Formula, Space group, System, Functional, Remark, Result, observed
orthorhombic Ta₂TiW₃, "Cmmm, orthorhombic", -, PBEsol, -, mean atomic volume 16.2 Å³/atom, -
Ti2GaN, R3m, on the lattice of Ti2AlN, HISS, -, average DOS within approximately ±0.2 eV of the Fermi level 0.311 states/eV per atom; average electron speed at the Fermi level 4.851 10⁵ m/s, -
cubic MgNbRuNi, "F4̄3m, cubic", -, SevenNet-l3i5 (machine-learned potential), -, compression modulus 174 GPa, -
Pd5Ag3, Cmmm, "+1.6% uniaxial strain along [010], other dimensions held", r2SCAN, -, "average DOS within approximately ±0.2 eV of the Fermi level 0.736 states/eV per atom; strain energy per atom 2.126 meV per atom; uniaxial stress (+ tensile, − compressive) 2.796 GPa", -
rhombohedral Ba₃Ca₃BiSb₂H₃, "R32, rhombohedral", -, AM05, -, reciprocal of the direction-averaged inverse hole effective mass 0.790 m₀; mixing enthalpy with respect to P6̄m2 BaCaBiH and P6̄m2 BaCaSbH 0.496 meV per atom, -
orthorhombic In₂B₃P₅, "Imm2, orthorhombic", keeping the Ga₂B₃P₅ lattice, r2SCAN, -, computed E_g 0.00 eV, -
Mg3Zn2Te5, I-4m2, +1.5% uniaxial strain along [001], r2SCAN, -, average Poisson strain -0.567 %, -
tetragonal TiGeO₄, "I4̄m2, tetragonal", -2.4% (001) biaxial strain, PBEsol, -, strain energy per atom 12.37 meV per atom; mean in-plane stress (negative in compression) -7.463 GPa, -
SrAl2O4, Fd-3m, -, DD-RSH-CAM, -, computed E_g 6.85 eV, SrAl2O4 (P21): band gap 6.5 eV
ZrTi3Si4, Cm, -2% uniaxial strain along [100], MACE-MPA-0 (machine-learned potential), without LO-TO splitting, ω_max(Γ) 418 cm-1, -
orthorhombic YPdZn₂Al, "Imm2, orthorhombic", -, MACE-MPA-0 (machine-learned potential), -, mean atomic volume 18.6 Å³/atom, -
triclinic InGa₂AlSb₃As, "P1, triclinic", -, PBEsol, doubtful: the gap is so narrow that the bands may be inverted, m_e* 0.02 m₀, -